DFT-PBEsol gives trigonal RbCaSbBr6 in P312 a V/N of 38.5 Å^3/atom.
DFT-r2SCAN gives monoclinic Rh3PtCu4 in P2/m a V/N of 13.0 Å^3/atom.
CHGNet 0.3.0 (machine-learned potential) predicts that tetragonal barium manganese arsenide in I4/mmm has a V/N of 21.6 Å^3/atom.
r2SCAN+SOC predicts that orthorhombic Nb5Pb in Cmmm has a V/N of 18.8 Å^3/atom.
r2SCAN+D3(BJ) gives trigonal Ta2ZrS2Se4 in P3m1 a V/N of 22.9 Å^3/atom.
PET-MAD-S 1.6 (machine-learned potential) predicts that chalcopyrite ZnSiAs2 in I-42d (+2.4% uniaxial strain along [001]) has a V/N of 21.7 Å^3/atom.
DFT-r2SCAN gives monoclinic BaSbAs in P2_1/m (+1% uniaxial strain along [001]) a V/N of 33.0 Å^3/atom.
DFT-PBEsol gives BaSr5Au4Zn4As8 in C2/m (at 2 GPa) a V/N of 23.0 Å^3/atom.
DFT-PBEsol predicts that rhombohedral KSmSe2 in R-3m has a V/N of 29.6 Å^3/atom.
DFT-HSE06 gives TiV4Mo in Cmmm a V/N of 14.0 Å^3/atom.
DFT-PBEsol predicts that orthorhombic Pb3MgHg2Te6 in Cmmm (at 2 GPa) has a V/N of 29.1 Å^3/atom.
MACE-MPA-0 (machine-learned potential) gives B2 calcium oxide (at 4 GPa) a V/N of 12.3 Å^3/atom. When CaO (Fm-3m) at ambient pressure is measured, the volume is 13.95 Å³/atom (298 K, diffraction).